Simulation summary

crystal & symmetry & method & result & measured \\
\hline
monoclinic Eu$_{2}$O$_{6}$S & C2/c & r2SCAN0 & V/N 12 Å³ per atom & volume 12.36 Å³/atom (diffraction) \\
rhombohedral CdCl$_{2}$ & R$\bar{3}$m & revPBE+D3 & calculated E$_{gap}$ 3.6 eV & band gap 6.4 eV (single crystal, near-normal-incidence reflectance) \\
YbIn3 & Pm-3m & r2SCAN+D3 & longitudinal sound velocity 3.41 km s⁻¹; transverse sound velocity 2.01 km s⁻¹; Debye temperature 230 K & - \\
rhombohedral CsIO$_{3}$ & R3m & r2SCAN+D3 & lattice parameter a 6.581 Å; lattice constant c 8.024 Å & a = 6.605, c = 8.087 Å (296 K, diffraction) \\
GdCd4O(BO3)3 & Cm & HSE06+D3 & calculated E$_{gap}$ 3.8 eV & - \\
fluorite-type H$_{2}$La & - & rev-vdW-DF2 & V/N 15 Å³ per atom & volume 15.17 Å³/atom (diffraction) \\
orthorhombic LuNi & Pnma & vdW-DF-cx & V/N 18 Å³ per atom & - \\
Mo3Sb7 & Im-3m & DFT-HSE06 & net magnetization 0.0 μB per atom & - \\
BaNd2Ti3O10 & P21/m & revPBE+D3 & optical permittivity ε$_{opt}$ 5.35 & - \\
tetragonal rutile O$_{2}$Sn & - & B3LYP & maximum phonon frequency at Γ with the non-analytical term correction 748 cm⁻¹ & - \\
AlCTi$_{2}$ MAX phase & P6$_{3}$/mmc & revPBE+D3 & longitudinal sound velocity 8.80 km s⁻¹; transverse sound velocity 5.54 km s⁻¹; Debye temperature 768 K & longitudinal speed of sound 8.59 km/s (polycrystal, resonant ultrasound spectroscopy), transverse speed of sound 5.423 km/s (polycrystal, resonant ultrasound spectroscopy), Debye temperature 732 K (211 MAX phase, from elastic constants) \\
clausthalite (PbSe) & - & vdW-DF3-opt2 & aggregate shear modulus 29.1 GPa; isotropic Young's modulus 73.5 GPa; isotropic Poisson ratio ν 0.263; C11 134 GPa; C12 10.7 GPa; C13 10.7 GPa & shear modulus 25.9 GPa (clausthalite), Young's modulus 65.2 GPa (300 K, from measured sound speeds, ultrasonic pulse-echo), Poisson's ratio 0.29 (rock salt, ultrasonic sound velocity), C11 117.8 GPa (cubic, single crystal, 298 K), C12 19 GPa (cubic) \\